Calculated properties

crystal, symmetry, case, theory, remark, result, observed
monoclinic Zr₉C₄O₂(001) slab, C2/m, -, DFT (r2SCAN), -, surface energy 2.02 J/m², -
tetragonal Fe₅Ga₂Si, I4/mmm, -, DFT (r2SCAN), -, mean energy of a set of vacancies 1.08 eV, -
tetragonal Ta₃Te₂, I4/mmm, -, r2SCAN+D4, -, volume 22.6 Å³ per atom, -
orthorhombic Ca₂Ir₂Ga, Immm, -, DFT (r2SCAN), -, net moment 0.00 μB per atom, -
Pd3Te2, Cmcm, (110) surface, "BEEF-vdW, on RPBE's structures", -, adsorption energy of O by BEEF-vdW 2.16 eV; adsorption energy of CO by BEEF-vdW -0.62 eV; adsorption energy of O less that of CO by BEEF-vdW 2.78 eV, -
monoclinic Cu₂CdSnSe₃S, Cm, Liᵢ center, a hydrogen-like model (on r2SCAN's band mass), a hydrogen-like estimate, "defect's donor level, below the conduction-band bottom 0.01 eV; defect's deepest level, from the nearer band edge 0.01 eV", -
trigonal Ni₂₅Si₉N, P3, ISPIN = 1, DFT (r2SCAN), -, energy of formation -0.38 eV per atom, -
zinc monoxide, -, ISPIN = 1, DFT (r2SCAN), -, volume 11.8 Å³ per atom, "ZnO (P63mc): volume 11.90 Å³/atom (293 K, diffraction)"
tetragonal ZnCo₃Fe₈O₁₆(001) slab, P-4m2, -, r2SCAN+U, -, adsorption energy of H2O on a metal or metalloid ion -1.26 eV; adsorption energy of NH3 on a metal or metalloid ion -1.31 eV; adsorption energy of H2O on a metal or metalloid ion less that of NH3 0.05 eV, -
calcite-type indium(III) borate(10-14) slab, -, -, "HSE06, as a correction to r2SCAN+rVV10", -, ionisation energy by HSE06 8.45 eV; electron affinity by HSE06 at the most stable face 3.66 eV, -
orthorhombic Zn₂AlO₂N, Pca2₁, -, hybrid DFT (HSE06), -, calculated least direct gap 3.07 eV, -
monoclinic In₃Se₂S₂(201) slab, C2/m, -, DFT (r2SCAN), -, surface energy 0.20 J/m², -
orthorhombic Nb₄GaC₂, Cmcm, -, DFT (r2SCAN), -, net moment 0.00 μB per atom, -
tetragonal Mn₁₃Si₃, P4mm, -, DFT (r2SCAN), -, elongation of the equilibrium shape 1.02; flatness of the equilibrium shape 1; mean surface energy of the equilibrium shape 1.718 J/m²; formation energy of a 5 nm particle 0.019 eV per atom; sphericity of the equilibrium shape 0.94, -
monoclinic TbAlGe₂O₇, P2₁/c, -, r2SCAN+rVV10, -, energy of formation -2.73 eV per atom, -
In7Sb25S48, Cm, no spin, HSE06+D3, -, calculated band gap 1.76 eV, -
tetragonal Ba₁₆Zr₁₂Ti₃SiO₄₈, I4mm, -, r2SCANh, -, calculated band gap 3.91 eV, -
orthorhombic rubidium platinocyanide, Imma, -, DFT (r2SCAN), -, calculated least direct gap 2.63 eV; calculated band gap with spin-orbit coupling 2.45 eV, -
1T-platinum disulphide, -, -, r2SCANh, -, energy of formation -0.47 eV per atom, "formation enthalpy -110.4 kJ/mol, or -0.3814 eV/atom (298 K)"
tetragonal Cu₃FeS₄, I-42m, -, hybrid DFT (HSE06), -, volume 18.2 Å³ per atom, -
orthorhombic Sc₃MnC₃, Cmcm, -, DFT (r2SCAN), -, calculated band gap 0.00 eV, -
monoclinic Ga₂SiI₈, C2/m, -, r2SCAN+rVV10, -, density 4.40 g/cm³; energy above competing phases 91 meV/atom; cohesive energy 2.45 eV/atom, -
hexagonal Zr₂Mn₃Os, P6₃/mmc, -, DFT (r2SCAN), -, net moment 0.00 μB per atom, -
monoclinic Lu₂Te₄O₁₁, C2/c, -, DFT (r2SCAN), -, shear modulus 44 GPa; Young's modulus 107 GPa, -
CsErW2O8, C2/c, -, DFT (r2SCAN), -, volume 13.6 Å³ per atom, -
tetragonal Ti₄TaAl₃, P4/mmm, -, DFT (r2SCAN), -, volume 16.4 Å³ per atom, -
orthorhombic Mo₂Ir₂PtB₅, Imm2, -, RPBE, -, adsorption energy of N by RPBE -0.30 eV, -
BiThTe, P4/nmm, -, r2SCAN+rVV10, -, density 10.13 g/cm³; energy above competing phases -32 meV/atom; cohesive energy 4.89 eV/atom; states at Fermi level 0.48 per eV per atom, -
rhombohedral Zn₂FeCr₃O₈, R-3m, -, DFT (r2SCAN), -, shear modulus 74 GPa; Young's modulus 197 GPa, -
cadmium germanium diphosphide chalcopyrite, -, -, hybrid DFT (HSE06), -, calculated band gap 1.67 eV, "band gap 1.72 eV (chalcopyrite, 300 K, direct, undoped)"
LuCu6O8, Fm-3m, -, r2SCAN+U+rVV10, -, energy of formation -1.25 eV per atom, -
NiWO4, P2/c, -, hybrid DFT (HSE06), -, net moment 0.00 μB per atom, -